Simulation summary

When Sn2Co in No. 140 (+3% biaxial strain in the (001) plane, other dimensions held) is calculated with DFT (PBEsol), the mean NN distance is 2.742 Å, the minimum distance from Co to its nearest neighbors is 2.700 Å and the longest Co–neighbour distance in the first coordination sphere is 2.762 Å. We ran DFT (PBEsol) on Ti2ZrPb3O9 in No. 8 and found that its wavenumber of the lowest-lying optical phonon at the Brillouin zone centre (negative if imaginary) is 29.39 1/cm. When ordered Hf0.5Zr0.5O2 in No. 11 (on the lattice of HfTiO4) is calculated with PBE0, the theoretical energy band gap is 7.1 eV. We ran PBE0@PBE on a sheet of In5GaSe6 (+0.75% biaxial strain in its plane) and found that its theoretical energy band gap is 2.7 eV. When Li2SnMoO6 in R3 is calculated with DFT (PBEsol), the volume is 11 A^3/atom. When fcc Cr is calculated with DFT (PBE), the calculated density is 7.272 g/cm^3, the mean NN distance is 2.561 Å, the lattice parameter a is 3.621 Å and the ⟨dNN⟩ (Cr site, 12-fold coordination) is 2.561 Å. Experimentally, Cr (Fm-3m) has a = 3.68 Å (diffraction). Experimentally, Cr (Im-3m) has a density of 7.19 g/cm³ (wrought metal). We ran DFT (PBE) on ZnTa2O6 in P42/mnm (-2.4% uniaxial strain along [110], other dimensions held) and found that its strain-induced change in total energy is 8.458 meV atom⁻¹ and its uniaxial stress (+ tensile, − compressive) is -9.367 GPa. When ordered PtS0.75Se1.25 in No. 156 (-2.4% biaxial strain in the (0001) plane) is calculated with r2SCAN+rVV10, the D(E) averaged from about 0.4 eV below to about 0.4 eV above EF is 0.164 states/eV per atom. When NiCoFe2B2 in No. 28 (+1.5% biaxial strain in the (001) plane) is calculated with PET-OMat-S (machine-learned potential), the volume is 9 A^3/atom. When a sheet of GeTaVS6 (+3% uniaxial strain in its plane, at right angles to a shortest lattice vector) is calculated with SCAN, the electron affinity (EA) is 5.5 eV. When CuNd2O4 in No. 139 is calculated with LDA (VWN), the net spin moment is 0.8 μB per atom. We ran DFT (LDA) on B2SbAs in No. 6 and found that its theoretical Eg^dir is 0.765 eV.